DFT results

Compound	Symmetry	Case	Functional	Result	experimental value
Ba7Hf4O17	P2_1/c, No. 14	-	r2SCAN+rVV10	volume 15.8 Å³ per atom	-
RhSiTe	Pbca, No. 61	-	r2SCAN+rVV10	bulk modulus 132 GPa	-
MgHg10TcSe4S8	P1	-	r2SCAN+rVV10	density 7.12 g/cm³; energy above competing phases 159 meV/atom; cohesive energy 2.40 eV/atom; states at Fermi level 0.03 per eV per atom	-
MgO8PtV2	C2/m, No. 12	-	r2SCAN+U	volume 12.2 Å³ per atom	-
Tl4HfS4	P-1	-	r2SCAN+rVV10	computed band gap 1.76 eV	-
NiSi3P4	I-42m	-	r²SCAN	volume 17.3 Å³ per atom	volume 17.22 Å³/atom (diffraction)
BiGdO3	R-3, No. 148	-	HSE	computed band gap 3.89 eV	BiGdO3 (fluorite-type cubic, Fm-3m): band gap 2.25 eV (powder, UV-Vis diffuse reflectance)
Al6Au5O12	P-62m, No. 189	-	r²SCAN	volume 11.3 Å³ per atom	-
Ir3LaNi2(21-32)	P6/mmm, No. 191	nonmagnetic calculation	r²SCAN	surface energy 2.22 J/m²	-
Pt7Te2(10-14)	R32, No. 155	-	r2SCAN+D4	work function 4.59 eV	-
As8PtSi7V8	P-4m2, No. 115	-	r²SCAN	density 6.65 g/cm³; cohesive energy 4.54 eV/atom; states at Fermi level 0.34 per eV per atom	-
Cd3Na2Y2	I4/mmm, No. 139	-	r2SCAN+rVV10	net magnetic moment 0.00 μB per atom	-